Relaxed structures from a DFT study of Co on W's site in WSe2 (P63/mmc)

They can include metastable forms and reference structures, such as a clean host or a free molecule. Learned potentials proposed many of the starting structures, and made any amorphous part.

A periodic cell (CoSe36W17, charge +1, net moment 2 μB), relaxed in DD-RSH-CAM with forces of up to 0.14 eV/Å left:
54
Lattice="9.9001 0 0 4.95 8.5737 0 0 0 13.1509" pbc="T T T"
Se 8.278 6.694 1.548
Se 1.704 0.864 1.648
Se 4.972 0.94 1.601
Se 6.596 3.813 1.632
Se 9.861 3.929 1.635
Se 4.949 6.647 1.626
Se 11.541 6.707 1.595
Se 8.32 0.977 1.711
Se 3.234 3.777 1.665
W 3.341 1.821 3.285
W 6.559 1.917 3.286
Co 9.993 1.983 3.283
W 4.931 4.745 3.284
W 8.173 4.893 3.285
W 11.491 4.857 3.284
W 6.665 7.474 3.284
W 9.899 7.629 3.284
W 13.189 7.561 3.281
Se 1.702 0.863 4.918
Se 8.319 0.978 4.858
Se 3.234 3.777 4.903
Se 6.596 3.814 4.939
Se 9.863 3.931 4.934
Se 4.947 6.648 4.94
Se 4.971 0.938 4.969
Se 8.28 6.692 5.021
Se 11.544 6.708 4.971
Se 3.297 1.902 8.205
Se 6.6 1.902 8.205
Se 9.898 1.904 8.207
Se 4.944 4.759 8.207
Se 8.246 4.76 8.208
Se 11.547 4.761 8.205
Se 6.596 7.618 8.209
Se 9.899 7.621 8.21
Se 13.198 7.62 8.205
W 1.653 0.956 9.86
W 4.954 0.959 9.859
W 8.255 0.956 9.86
W 3.3 3.811 9.86
W 6.601 3.812 9.86
W 9.903 3.814 9.859
W 4.951 6.67 9.86
W 8.252 6.671 9.86
W 11.556 6.671 9.86
Se 3.297 1.902 11.514
Se 6.6 1.903 11.514
Se 9.898 1.904 11.513
Se 4.944 4.758 11.512
Se 8.246 4.761 11.51
Se 11.547 4.761 11.514
Se 6.596 7.617 11.511
Se 9.9 7.62 11.509
Se 13.198 7.621 11.514

A periodic cell (CoSe36W17, charge -1, net moment 4 μB), relaxed in DD-RSH-CAM with forces of up to 0.28 eV/Å left:
54
Lattice="9.9001 0 0 4.95 8.5737 0 0 0 13.1509" pbc="T T T"
Se 1.711 0.91 1.639
Se 4.957 0.94 1.605
Se 8.212 0.943 1.644
Se 9.886 3.879 1.644
Se 4.958 6.685 1.64
Se 8.279 6.687 1.582
Se 11.543 6.683 1.609
Se 3.278 3.801 1.655
Se 6.615 3.811 1.651
W 3.357 1.863 3.284
W 6.54 1.882 3.285
Co 9.887 1.859 3.283
W 4.946 4.769 3.284
W 11.543 4.834 3.286
W 8.227 4.867 3.286
W 6.665 7.555 3.283
W 9.898 7.621 3.284
W 13.164 7.581 3.284
Se 1.707 0.91 4.924
Se 8.212 0.942 4.926
Se 3.279 3.801 4.915
Se 6.614 3.81 4.919
Se 9.886 3.883 4.931
Se 4.959 6.685 4.927
Se 4.957 0.939 4.964
Se 8.277 6.689 4.987
Se 11.545 6.684 4.961
Se 3.298 1.906 8.204
Se 6.6 1.905 8.204
Se 9.9 1.906 8.205
Se 4.948 4.763 8.206
Se 8.25 4.763 8.204
Se 11.549 4.762 8.202
Se 6.599 7.622 8.206
Se 9.901 7.623 8.208
Se 13.2 7.623 8.204
W 1.655 0.958 9.86
W 4.954 0.961 9.86
W 8.254 0.958 9.859
W 3.302 3.814 9.859
W 6.605 3.814 9.859
W 9.904 3.817 9.859
W 4.954 6.674 9.859
W 8.253 6.672 9.859
W 11.557 6.671 9.859
Se 3.298 1.905 11.516
Se 6.601 1.904 11.515
Se 9.9 1.906 11.514
Se 4.949 4.762 11.513
Se 8.25 4.762 11.514
Se 11.549 4.762 11.515
Se 6.599 7.622 11.514
Se 9.901 7.621 11.511
Se 13.2 7.622 11.514

A periodic cell (CoSe36W17, charge -2, net moment 5 μB), relaxed in DD-RSH-CAM:
54
Lattice="9.9001 0 0 4.95 8.5737 0 0 0 13.1509" pbc="T T T"
Se 1.698 0.898 1.641
Se 4.966 0.922 1.595
Se 9.89 3.874 1.633
Se 4.947 6.649 1.645
Se 8.263 6.671 1.6
Se 11.543 6.686 1.6
Se 8.235 0.929 1.656
Se 3.256 3.771 1.672
Se 6.603 3.791 1.65
W 3.367 1.814 3.289
W 6.538 1.868 3.287
Co 9.92 1.907 3.289
W 4.939 4.739 3.288
W 8.219 4.832 3.286
W 11.519 4.847 3.286
W 6.639 7.533 3.289
W 9.901 7.612 3.288
W 13.166 7.556 3.289
Se 1.702 0.896 4.939
Se 8.235 0.926 4.922
Se 3.255 3.772 4.903
Se 6.604 3.791 4.923
Se 9.89 3.868 4.937
Se 4.947 6.648 4.933
Se 4.967 0.92 4.98
Se 8.265 6.668 4.976
Se 11.543 6.682 4.975
Se 3.296 1.889 8.205
Se 6.6 1.889 8.206
Se 9.898 1.891 8.205
Se 4.946 4.747 8.207
Se 8.248 4.746 8.206
Se 11.546 4.747 8.204
Se 6.596 7.606 8.206
Se 9.898 7.607 8.211
Se 13.198 7.609 8.205
W 1.653 0.941 9.863
W 4.952 0.946 9.864
W 8.253 0.942 9.863
W 3.299 3.797 9.863
W 6.603 3.798 9.863
W 9.902 3.801 9.864
W 4.951 6.658 9.863
W 8.249 6.656 9.863
W 11.556 6.656 9.863
Se 3.295 1.888 11.522
Se 6.601 1.888 11.522
Se 9.899 1.89 11.521
Se 4.946 4.746 11.519
Se 8.247 4.746 11.52
Se 11.547 4.747 11.522
Se 6.597 7.607 11.521
Se 9.899 7.605 11.516
Se 13.198 7.608 11.521

A periodic cell (CoSe36W17, charge -3, net moment 4 μB), relaxed in DD-RSH-CAM with forces of up to 0.29 eV/Å left:
54
Lattice="9.9001 0 0 4.95 8.5737 0 0 0 13.1509" pbc="T T T"
Se 4.963 0.939 1.591
Se 8.2 0.923 1.647
Se 6.593 3.828 1.631
Se 9.902 3.857 1.631
Se 8.285 6.66 1.599
Se 11.529 6.673 1.581
Se 1.71 0.929 1.651
Se 3.289 3.814 1.652
Se 4.96 6.714 1.665
W 3.396 1.889 3.286
W 6.513 1.919 3.282
Co 9.852 1.883 3.285
W 4.949 4.78 3.284
W 8.219 4.81 3.281
W 11.557 4.847 3.283
W 6.71 7.577 3.287
W 9.908 7.607 3.284
W 13.102 7.565 3.286
Se 1.717 0.924 4.926
Se 8.201 0.921 4.921
Se 3.288 3.816 4.917
Se 6.596 3.828 4.932
Se 9.902 3.85 4.93
Se 4.96 6.711 4.909
Se 4.966 0.936 4.977
Se 8.287 6.656 4.969
Se 11.528 6.669 4.987
Se 3.3 1.905 8.199
Se 6.602 1.904 8.2
Se 9.901 1.907 8.199
Se 4.95 4.765 8.199
Se 8.251 4.761 8.199
Se 11.548 4.761 8.197
Se 6.599 7.621 8.199
Se 9.901 7.624 8.205
Se 13.2 7.624 8.197
W 1.657 0.955 9.858
W 4.954 0.962 9.861
W 8.255 0.957 9.859
W 3.302 3.814 9.86
W 6.604 3.813 9.859
W 9.904 3.817 9.861
W 4.954 6.673 9.86
W 8.251 6.67 9.859
W 11.559 6.669 9.859
Se 3.297 1.904 11.522
Se 6.604 1.904 11.522
Se 9.902 1.904 11.519
Se 4.95 4.763 11.52
Se 8.249 4.761 11.52
Se 11.549 4.762 11.521
Se 6.6 7.623 11.52
Se 9.902 7.62 11.515
Se 13.201 7.623 11.52

A periodic cell (CoSe36W17, charge -1), relaxed in DD-RSH-CAM with forces of up to 0.14 eV/Å left:
54
Lattice="9.9001 0 0 4.95 8.5737 0 0 0 13.1509" pbc="T T T"
Se 1.791 0.841 1.524
Se 5.004 0.915 1.604
Se 8.239 0.945 1.591
Se 6.579 3.84 1.649
Se 4.929 6.627 1.616
Se 11.531 6.618 1.643
Se 3.209 3.797 1.693
Se 8.292 6.578 1.655
Se 9.857 3.601 1.941
Co 10.015 1.391 3.018
W 6.628 7.582 3.235
W 3.354 1.836 3.26
W 6.545 1.968 3.274
W 4.915 4.748 3.302
W 9.923 7.604 3.302
W 13.189 7.599 3.256
W 8.16 4.766 3.401
W 11.48 4.811 3.399
Se 8.415 1.1 4.744
Se 1.639 0.962 4.795
Se 3.258 3.763 4.949
Se 4.943 6.692 4.911
Se 4.989 0.934 4.951
Se 6.523 3.805 4.998
Se 8.223 6.726 4.97
Se 11.586 6.748 4.981
Se 9.849 4.01 5.122
Se 3.295 1.897 8.209
Se 6.599 1.899 8.209
Se 9.898 1.898 8.208
Se 4.942 4.759 8.209
Se 8.242 4.757 8.204
Se 11.545 4.759 8.203
Se 6.594 7.617 8.21
Se 9.898 7.615 8.208
Se 13.197 7.619 8.208
W 1.651 0.952 9.867
W 4.953 0.952 9.863
W 8.254 0.954 9.866
W 3.297 3.809 9.862
W 6.599 3.81 9.864
W 9.9 3.811 9.857
W 4.949 6.668 9.864
W 8.25 6.664 9.861
W 11.553 6.665 9.862
Se 3.299 1.901 11.518
Se 6.596 1.901 11.518
Se 9.897 1.903 11.52
Se 4.941 4.756 11.517
Se 8.249 4.754 11.517
Se 11.541 4.755 11.518
Se 6.597 7.61 11.517
Se 9.897 7.612 11.516
Se 13.195 7.615 11.519

A periodic cell (CoSe36W17, charge -1), relaxed in DD-RSH-CAM with forces of up to 0.22 eV/Å left:
54
Lattice="9.9001 0 0 4.95 8.5737 0 0 0 13.1509" pbc="T T T"
Se 1.704 0.889 1.621
Se 4.956 0.921 1.609
Se 6.602 3.793 1.649
Se 9.886 3.87 1.624
Se 8.261 6.667 1.612
Se 11.54 6.677 1.606
Se 8.228 0.929 1.65
Se 3.271 3.783 1.66
Se 4.944 6.664 1.656
W 3.347 1.839 3.29
W 6.537 1.866 3.286
Co 9.966 1.875 3.258
W 4.936 4.742 3.29
W 8.238 4.811 3.288
W 11.526 4.823 3.288
W 6.644 7.572 3.293
W 9.905 7.608 3.29
W 13.142 7.565 3.296
Se 8.231 0.926 4.931
Se 3.269 3.783 4.92
Se 6.604 3.79 4.926
Se 9.882 3.854 4.938
Se 4.946 6.66 4.932
Se 1.712 0.891 4.96
Se 4.962 0.922 4.97
Se 8.263 6.664 4.969
Se 11.535 6.67 4.976
Se 3.296 1.89 8.207
Se 6.598 1.889 8.207
Se 9.897 1.891 8.206
Se 4.946 4.748 8.208
Se 8.247 4.747 8.207
Se 11.545 4.747 8.206
Se 6.596 7.607 8.207
Se 9.896 7.607 8.211
Se 13.197 7.609 8.206
W 1.652 0.942 9.862
W 4.952 0.945 9.863
W 8.252 0.943 9.862
W 3.3 3.8 9.862
W 6.601 3.799 9.862
W 9.901 3.801 9.863
W 4.951 6.658 9.863
W 8.249 6.656 9.862
W 11.554 6.657 9.862
Se 3.296 1.89 11.519
Se 6.599 1.889 11.519
Se 9.897 1.89 11.519
Se 4.946 4.747 11.517
Se 8.246 4.747 11.518
Se 11.547 4.748 11.518
Se 6.596 7.606 11.518
Se 9.897 7.605 11.514
Se 13.197 7.607 11.518

A periodic cell (CoSe36W17, charge -1, net moment 2 μB), relaxed in DD-RSH-CAM with forces of up to 0.21 eV/Å left:
54
Lattice="9.9001 0 0 4.95 8.5737 0 0 0 13.1509" pbc="T T T"
Se 1.735 0.888 1.607
Se 4.957 0.943 1.606
Se 8.214 0.934 1.648
Se 6.615 3.817 1.642
Se 9.875 3.886 1.637
Se 4.951 6.689 1.65
Se 8.28 6.683 1.584
Se 11.532 6.679 1.599
Se 3.277 3.806 1.657
W 3.353 1.868 3.284
W 6.533 1.901 3.285
Co 9.952 1.876 3.276
W 4.951 4.761 3.285
W 11.538 4.836 3.288
W 8.219 4.855 3.289
W 6.679 7.559 3.283
W 9.899 7.619 3.285
W 13.137 7.572 3.283
Se 8.219 0.936 4.917
Se 3.277 3.804 4.915
Se 6.613 3.815 4.931
Se 9.877 3.897 4.945
Se 4.952 6.691 4.918
Se 1.728 0.893 4.952
Se 4.957 0.943 4.963
Se 8.278 6.688 4.987
Se 11.535 6.682 4.971
Se 3.297 1.905 8.204
Se 6.599 1.905 8.204
Se 9.898 1.905 8.204
Se 4.947 4.763 8.205
Se 8.248 4.763 8.204
Se 11.547 4.762 8.202
Se 6.597 7.621 8.205
Se 9.899 7.623 8.208
Se 13.198 7.623 8.203
W 1.654 0.957 9.86
W 4.953 0.961 9.86
W 8.253 0.957 9.859
W 3.301 3.814 9.859
W 6.603 3.815 9.859
W 9.903 3.816 9.859
W 4.952 6.674 9.859
W 8.252 6.672 9.859
W 11.556 6.671 9.859
Se 3.297 1.905 11.516
Se 6.6 1.905 11.515
Se 9.899 1.905 11.515
Se 4.947 4.762 11.514
Se 8.248 4.762 11.513
Se 11.548 4.761 11.515
Se 6.598 7.621 11.514
Se 9.901 7.62 11.511
Se 13.198 7.622 11.515

A periodic cell (CoSe36W17, charge +1, net moment 2 μB), relaxed in DD-RSH-CAM with forces of up to 0.16 eV/Å left:
54
Lattice="9.9001 0 0 4.95 8.5737 0 0 0 13.1509" pbc="T T T"
Se 1.691 0.896 1.647
Se 4.949 0.936 1.586
Se 3.29 3.807 1.643
Se 6.625 3.805 1.644
Se 9.875 3.894 1.642
Se 4.959 6.673 1.63
Se 8.28 6.694 1.58
Se 11.524 6.678 1.576
Se 8.238 0.933 1.696
W 3.352 1.881 3.283
W 6.513 1.884 3.292
Co 9.955 1.953 3.285
W 4.956 4.761 3.284
W 11.559 4.834 3.285
W 8.24 4.872 3.287
W 6.667 7.548 3.282
W 13.141 7.537 3.276
W 9.906 7.63 3.284
Se 1.684 0.895 4.918
Se 8.234 0.939 4.873
Se 3.29 3.807 4.925
Se 6.623 3.81 4.932
Se 9.878 3.901 4.93
Se 4.955 6.676 4.931
Se 4.938 0.933 4.986
Se 8.28 6.696 4.989
Se 11.531 6.686 4.988
Se 3.297 1.903 8.207
Se 6.599 1.901 8.205
Se 9.898 1.903 8.205
Se 4.948 4.762 8.207
Se 8.248 4.761 8.206
Se 11.548 4.76 8.205
Se 6.597 7.619 8.207
Se 9.898 7.621 8.21
Se 13.199 7.62 8.206
W 1.652 0.957 9.861
W 4.954 0.959 9.86
W 8.254 0.956 9.86
W 3.303 3.813 9.86
W 6.604 3.813 9.859
W 9.903 3.813 9.859
W 4.954 6.673 9.861
W 8.251 6.671 9.86
W 11.556 6.671 9.859
Se 3.297 1.904 11.514
Se 6.6 1.903 11.514
Se 9.897 1.904 11.514
Se 4.949 4.761 11.513
Se 8.247 4.761 11.513
Se 11.547 4.761 11.513
Se 6.598 7.619 11.513
Se 9.899 7.62 11.51
Se 13.197 7.621 11.514

A periodic cell (CoSe36W17, charge -3), relaxed in DD-RSH-CAM with forces of up to 0.14 eV/Å left:
54
Lattice="9.9001 0 0 4.95 8.5737 0 0 0 13.1509" pbc="T T T"
Se 1.756 0.914 1.553
Se 4.963 0.923 1.56
Se 8.165 0.926 1.564
Se 6.612 3.864 1.638
Se 8.296 6.599 1.637
Se 11.513 6.608 1.611
Se 4.961 6.673 1.61
Se 3.268 3.847 1.651
Se 9.891 3.54 1.967
Co 9.911 1.332 3.026
W 3.401 1.924 3.249
W 6.491 1.952 3.249
W 6.658 7.614 3.234
W 13.143 7.59 3.235
W 4.942 4.783 3.28
W 9.912 7.609 3.286
W 8.202 4.787 3.377
W 11.562 4.816 3.369
Se 8.326 1.066 4.738
Se 1.593 1.049 4.758
Se 3.315 3.814 4.942
Se 4.959 6.723 4.891
Se 4.962 0.941 4.962
Se 6.554 3.825 4.96
Se 8.239 6.734 4.958
Se 11.572 6.734 4.978
Se 9.886 3.958 5.106
Se 3.299 1.915 8.191
Se 6.601 1.915 8.191
Se 9.899 1.913 8.186
Se 4.948 4.777 8.188
Se 8.25 4.771 8.18
Se 11.547 4.772 8.178
Se 6.597 7.632 8.192
Se 9.901 7.631 8.19
Se 13.201 7.635 8.191
W 3.3 3.828 9.848
W 6.604 3.826 9.849
W 9.904 3.825 9.842
W 8.253 6.676 9.846
W 11.556 6.676 9.847
W 1.653 0.968 9.851
W 4.956 0.968 9.851
W 8.256 0.969 9.852
W 4.954 6.682 9.851
Se 3.3 1.918 11.507
Se 6.601 1.917 11.51
Se 9.9 1.917 11.511
Se 4.948 4.772 11.509
Se 8.253 4.768 11.508
Se 11.543 4.769 11.509
Se 6.602 7.629 11.507
Se 9.901 7.625 11.504
Se 13.198 7.63 11.509

A periodic cell (CoSe36W17, charge -3, net moment 2 μB), relaxed in DD-RSH-CAM with forces of up to 0.20 eV/Å left:
54
Lattice="9.9001 0 0 4.95 8.5737 0 0 0 13.1509" pbc="T T T"
Se 1.736 0.906 1.614
Se 4.966 0.934 1.592
Se 3.279 3.811 1.641
Se 6.581 3.829 1.616
Se 9.884 3.851 1.627
Se 8.277 6.665 1.591
Se 11.529 6.676 1.558
Se 8.212 0.94 1.66
Se 4.952 6.714 1.661
Co 9.978 1.833 3.253
W 3.378 1.884 3.277
W 6.509 1.93 3.275
W 4.938 4.775 3.276
W 8.199 4.815 3.267
W 11.548 4.859 3.269
W 6.699 7.583 3.283
W 9.914 7.592 3.276
W 13.088 7.552 3.283
Se 1.743 0.902 4.946
Se 8.207 0.939 4.9
Se 3.275 3.814 4.906
Se 6.587 3.832 4.926
Se 9.882 3.813 4.88
Se 4.951 6.707 4.904
Se 4.968 0.933 4.96
Se 8.283 6.649 4.959
Se 11.522 6.662 4.994
Se 3.299 1.906 8.188
Se 6.6 1.904 8.187
Se 9.899 1.908 8.185
Se 4.948 4.765 8.187
Se 8.248 4.76 8.189
Se 11.546 4.761 8.187
Se 6.597 7.62 8.188
Se 9.899 7.623 8.192
Se 13.197 7.625 8.183
W 1.654 0.955 9.846
W 4.954 0.961 9.849
W 8.254 0.958 9.847
W 3.301 3.816 9.848
W 6.602 3.812 9.848
W 4.95 6.674 9.847
W 8.25 6.67 9.848
W 11.556 6.67 9.847
W 9.902 3.816 9.85
Se 3.296 1.904 11.508
Se 6.603 1.903 11.511
Se 9.9 1.904 11.508
Se 4.947 4.765 11.508
Se 8.246 4.761 11.509
Se 11.547 4.762 11.51
Se 6.598 7.622 11.507
Se 9.9 7.619 11.504
Se 13.198 7.625 11.508

A periodic cell (CoSe36W17, charge -3, net moment 2 μB), relaxed in DD-RSH-CAM with forces of up to 0.11 eV/Å left:
54
Lattice="9.9001 0 0 4.95 8.5737 0 0 0 13.1509" pbc="T T T"
Se 4.956 0.915 1.502
Se 1.761 0.906 1.566
Se 8.138 0.913 1.567
Se 4.959 6.631 1.608
Se 8.278 6.675 1.611
Se 11.528 6.67 1.603
Se 3.245 3.8 1.684
Se 6.653 3.815 1.678
Se 9.892 3.786 1.778
Co 9.895 1.476 3.102
W 6.62 7.575 3.249
W 13.177 7.558 3.249
W 3.449 1.822 3.265
W 6.438 1.843 3.264
W 4.948 4.748 3.283
W 8.273 4.879 3.338
W 11.533 4.871 3.338
W 9.904 7.675 3.284
Se 1.639 1.002 4.825
Se 8.245 1.007 4.816
Se 3.277 3.784 4.91
Se 6.624 3.798 4.912
Se 4.957 6.667 4.915
Se 4.954 0.926 5.045
Se 9.895 3.965 5.031
Se 8.239 6.758 4.968
Se 11.568 6.753 4.977
Se 3.298 1.911 8.19
Se 6.603 1.911 8.19
Se 9.9 1.914 8.19
Se 4.949 4.77 8.187
Se 8.25 4.77 8.184
Se 11.547 4.769 8.183
Se 6.595 7.628 8.191
Se 9.899 7.628 8.193
Se 13.203 7.632 8.19
W 4.954 0.966 9.849
W 3.303 3.821 9.849
W 6.604 3.823 9.849
W 9.904 3.826 9.847
W 8.251 6.675 9.848
W 11.557 6.677 9.847
W 1.654 0.964 9.85
W 8.256 0.965 9.852
W 4.953 6.677 9.85
Se 3.3 1.913 11.509
Se 6.601 1.913 11.51
Se 9.902 1.915 11.511
Se 4.949 4.768 11.511
Se 8.251 4.768 11.51
Se 11.547 4.769 11.51
Se 6.599 7.626 11.509
Se 9.901 7.625 11.503
Se 13.199 7.628 11.509

A periodic cell (CoSe36W17, charge -3, net moment 4 μB), relaxed in DD-RSH-CAM with forces of up to 0.14 eV/Å left:
54
Lattice="9.9001 0 0 4.95 8.5737 0 0 0 13.1509" pbc="T T T"
Se 4.94 0.929 1.548
Se 1.689 0.927 1.624
Se 8.196 0.932 1.64
Se 3.285 3.793 1.647
Se 6.634 3.796 1.649
Se 9.899 3.888 1.622
Se 4.957 6.653 1.626
Se 8.253 6.713 1.587
Se 11.546 6.7 1.588
W 3.392 1.846 3.274
W 6.481 1.841 3.272
Co 9.898 1.886 3.265
W 4.955 4.75 3.273
W 8.266 4.88 3.264
W 11.561 4.852 3.268
W 13.174 7.541 3.28
W 6.619 7.559 3.281
W 9.891 7.648 3.273
Se 1.696 0.926 4.931
Se 8.193 0.931 4.911
Se 3.281 3.798 4.897
Se 6.642 3.799 4.889
Se 9.9 3.868 4.903
Se 4.956 6.648 4.933
Se 4.941 0.928 4.998
Se 8.259 6.702 4.961
Se 11.543 6.691 4.961
Se 3.298 1.902 8.187
Se 6.602 1.903 8.188
Se 9.9 1.907 8.188
Se 4.949 4.761 8.188
Se 8.251 4.761 8.189
Se 11.548 4.76 8.188
Se 6.596 7.62 8.188
Se 9.898 7.622 8.193
Se 13.201 7.624 8.186
W 1.655 0.955 9.848
W 4.953 0.96 9.85
W 8.255 0.957 9.849
W 3.304 3.811 9.848
W 6.604 3.813 9.849
W 4.952 6.671 9.849
W 8.25 6.67 9.85
W 11.558 6.671 9.847
W 9.903 3.816 9.851
Se 3.297 1.903 11.512
Se 6.603 1.902 11.511
Se 9.901 1.904 11.51
Se 4.951 4.761 11.51
Se 8.248 4.761 11.51
Se 11.551 4.762 11.509
Se 6.598 7.622 11.509
Se 9.902 7.619 11.504
Se 13.2 7.623 11.508

A periodic cell (CoSe36W17, charge -2, net moment 1 μB), relaxed in DD-RSH-CAM with forces of up to 0.12 eV/Å left:
54
Lattice="9.9001 0 0 4.95 8.5737 0 0 0 13.1509" pbc="T T T"
Se 1.807 0.851 1.544
Se 4.974 0.912 1.582
Se 8.154 0.908 1.584
Se 8.309 6.589 1.624
Se 11.516 6.617 1.618
Se 4.946 6.668 1.641
Se 3.243 3.798 1.689
Se 6.598 3.834 1.655
Se 9.881 3.698 1.818
Co 9.956 1.425 3.093
W 6.696 7.562 3.25
W 3.396 1.839 3.276
W 6.513 1.921 3.274
W 4.934 4.758 3.296
W 9.914 7.598 3.297
W 13.129 7.583 3.261
W 8.196 4.787 3.363
W 11.51 4.82 3.359
Se 1.672 0.96 4.835
Se 8.29 1.014 4.822
Se 3.276 3.777 4.934
Se 4.953 6.708 4.897
Se 4.983 0.92 4.982
Se 6.56 3.806 4.966
Se 8.26 6.695 4.985
Se 11.558 6.708 4.99
Se 9.874 3.935 5.068
Se 3.298 1.893 8.205
Se 6.602 1.893 8.206
Se 9.9 1.892 8.203
Se 4.947 4.754 8.204
Se 8.249 4.75 8.198
Se 11.547 4.751 8.196
Se 6.597 7.612 8.206
Se 9.901 7.611 8.207
Se 13.2 7.613 8.204
W 1.655 0.946 9.864
W 4.955 0.948 9.862
W 8.256 0.947 9.864
W 3.301 3.805 9.86
W 6.604 3.805 9.861
W 9.904 3.805 9.857
W 4.953 6.662 9.861
W 8.253 6.657 9.859
W 11.556 6.657 9.86
Se 3.3 1.896 11.518
Se 6.6 1.895 11.519
Se 9.9 1.896 11.521
Se 8.252 4.747 11.518
Se 11.545 4.748 11.519
Se 4.946 4.751 11.518
Se 6.601 7.606 11.518
Se 9.9 7.606 11.514
Se 13.198 7.609 11.519

A periodic cell (CoSe36W17, charge -2, net moment 1 μB), relaxed in DD-RSH-CAM with forces of up to 0.20 eV/Å left:
54
Lattice="9.9001 0 0 4.95 8.5737 0 0 0 13.1509" pbc="T T T"
Se 1.73 0.881 1.63
Se 4.967 0.909 1.582
Se 6.595 3.797 1.642
Se 9.882 3.866 1.634
Se 8.274 6.661 1.596
Se 11.535 6.671 1.587
Se 8.213 0.921 1.66
Se 3.263 3.775 1.669
Se 4.951 6.673 1.663
W 3.391 1.818 3.289
W 6.508 1.877 3.285
Co 9.987 1.851 3.25
W 4.939 4.742 3.288
W 8.205 4.822 3.282
W 11.526 4.845 3.285
W 6.678 7.541 3.296
W 13.126 7.546 3.293
W 9.909 7.6 3.289
Se 1.734 0.885 4.948
Se 8.223 0.932 4.907
Se 3.26 3.777 4.906
Se 6.599 3.796 4.927
Se 9.883 3.829 4.909
Se 4.949 6.668 4.924
Se 4.973 0.909 4.992
Se 8.281 6.649 4.983
Se 11.532 6.664 4.991
Se 3.299 1.886 8.203
Se 6.601 1.885 8.203
Se 9.899 1.886 8.202
Se 4.947 4.744 8.204
Se 8.25 4.741 8.203
Se 11.545 4.741 8.201
Se 6.597 7.602 8.204
Se 9.899 7.604 8.208
Se 13.199 7.605 8.201
W 1.654 0.937 9.86
W 4.954 0.941 9.862
W 8.255 0.938 9.861
W 3.301 3.795 9.86
W 6.603 3.795 9.861
W 9.903 3.796 9.862
W 4.952 6.654 9.86
W 8.251 6.651 9.86
W 11.557 6.651 9.86
Se 3.297 1.885 11.52
Se 6.602 1.885 11.521
Se 9.9 1.885 11.521
Se 4.947 4.743 11.517
Se 8.248 4.742 11.518
Se 11.548 4.742 11.519
Se 6.598 7.602 11.518
Se 9.9 7.599 11.514
Se 13.199 7.603 11.519

A periodic cell (CoSe36W17, charge -2, net moment 3 μB), relaxed in DD-RSH-CAM with forces of up to 0.26 eV/Å left:
54
Lattice="9.9001 0 0 4.95 8.5737 0 0 0 13.1509" pbc="T T T"
Se 4.925 0.918 1.594
Se 3.31 3.797 1.644
Se 9.88 3.873 1.624
Se 11.531 6.649 1.619
Se 8.261 6.689 1.597
Se 1.682 0.909 1.661
Se 8.193 0.915 1.666
Se 6.628 3.782 1.659
Se 4.961 6.672 1.652
W 6.489 1.844 3.29
W 3.361 1.882 3.293
Co 9.895 1.899 3.263
W 4.964 4.753 3.291
W 11.58 4.776 3.283
W 8.255 4.856 3.281
W 13.148 7.535 3.291
W 6.662 7.567 3.302
W 9.879 7.61 3.29
Se 1.699 0.909 4.942
Se 8.193 0.913 4.911
Se 3.305 3.8 4.932
Se 6.636 3.783 4.914
Se 9.88 3.845 4.916
Se 4.957 6.666 4.939
Se 4.928 0.916 4.988
Se 11.529 6.639 4.957
Se 8.272 6.669 4.985
Se 3.297 1.89 8.205
Se 6.599 1.889 8.204
Se 9.897 1.891 8.204
Se 4.948 4.748 8.206
Se 8.249 4.746 8.206
Se 11.547 4.746 8.205
Se 6.596 7.606 8.204
Se 9.899 7.608 8.209
Se 13.198 7.609 8.203
W 1.652 0.942 9.861
W 4.952 0.946 9.863
W 8.253 0.942 9.862
W 3.302 3.798 9.863
W 6.603 3.798 9.863
W 9.903 3.8 9.864
W 4.952 6.658 9.862
W 8.25 6.656 9.862
W 11.557 6.655 9.862
Se 3.295 1.888 11.521
Se 6.6 1.887 11.522
Se 9.898 1.889 11.521
Se 4.949 4.747 11.519
Se 8.247 4.747 11.521
Se 11.549 4.747 11.521
Se 6.597 7.607 11.519
Se 9.9 7.604 11.515
Se 13.198 7.607 11.521

A periodic cell (CoSe36W17, net moment 1 μB), relaxed in DD-RSH-CAM with forces of up to 0.17 eV/Å left:
54
Lattice="9.9001 0 0 4.95 8.5737 0 0 0 13.1509" pbc="T T T"
Se 1.733 0.87 1.634
Se 4.961 0.93 1.587
Se 6.59 3.825 1.633
Se 9.862 3.884 1.649
Se 4.954 6.69 1.635
Se 8.289 6.677 1.569
Se 11.527 6.68 1.584
Se 8.251 0.977 1.715
Se 3.268 3.801 1.654
W 3.365 1.86 3.284
W 6.508 1.923 3.288
Co 10.008 1.896 3.285
W 4.941 4.773 3.284
W 11.535 4.838 3.285
W 8.192 4.867 3.285
W 6.686 7.528 3.283
W 9.905 7.615 3.284
W 13.148 7.555 3.279
Se 1.731 0.869 4.931
Se 8.25 0.98 4.855
Se 3.269 3.8 4.915
Se 6.59 3.828 4.939
Se 9.865 3.887 4.922
Se 4.952 6.692 4.928
Se 4.957 0.927 4.983
Se 8.289 6.677 4.999
Se 11.533 6.684 4.982
Se 3.297 1.905 8.205
Se 6.598 1.905 8.205
Se 9.898 1.904 8.204
Se 4.945 4.763 8.206
Se 8.246 4.761 8.206
Se 11.546 4.761 8.204
Se 6.596 7.619 8.207
Se 9.898 7.623 8.209
Se 13.197 7.623 8.205
W 1.652 0.957 9.86
W 4.952 0.96 9.86
W 8.254 0.959 9.86
W 3.301 3.814 9.86
W 6.601 3.815 9.86
W 9.902 3.814 9.859
W 4.951 6.673 9.86
W 8.251 6.671 9.86
W 11.555 6.671 9.86
Se 3.296 1.905 11.515
Se 6.599 1.905 11.514
Se 9.899 1.904 11.516
Se 4.945 4.762 11.514
Se 8.246 4.761 11.513
Se 11.547 4.761 11.515
Se 6.597 7.619 11.513
Se 9.899 7.62 11.51
Se 13.197 7.622 11.514
